Computed values

[HSE06] zinc-blende LuN: calculated E_g^dir = 3.436 eV; vs experiment: LuN (Fm-3m): smallest direct gap 1.55 eV (optical absorption edge)
[GW (G0W0 from PBE)] Ca4AsSbO (space group I4mm): calculated E_g^dir = 2.487 eV
[HSE06] Ba3MoO6 (space group C2/m): calculated E_g^dir = 3.721 eV
[WC] Na2Li2SSe (space group P4mm): calculated E_g^dir = 2.639 eV
[rev-vdW-DF2] Na2GeClBr3 (space group Immm): calculated E_g^dir = 1.244 eV
[TPSS] PtSBr2 (space group P21/m), ε_biax = +2% in the (100) plane: calculated E_g^dir = 1.480 eV
[DD-r2SCANH] Sr2NH (space group P-3m1), at the lattice parameters of Ba2NH: calculated E_g^dir = 3.130 eV
[evGW0@r2SCAN] RbKCaH4 (space group I4mm): calculated E_g^dir = 6.742 eV
[r2SCAN] ZnSnF6 (space group R-3): calculated E_g^dir = 4.646 eV
[PBEsol] LiO (space group C2/m), at 6 GPa: calculated E_g^dir = 2.973 eV; vs experiment: LiO (P63/mmc) at ambient pressure: optical gap 3.0 eV (powder, 295 K, UV/Vis diffuse reflectance)
[optPBE-vdW] HfSn2S6 (space group R-3): calculated E_g^dir = 0.950 eV
[LC-ωPBE] Na2PbGeSe4 (space group Cm): calculated E_g^dir = 6.854 eV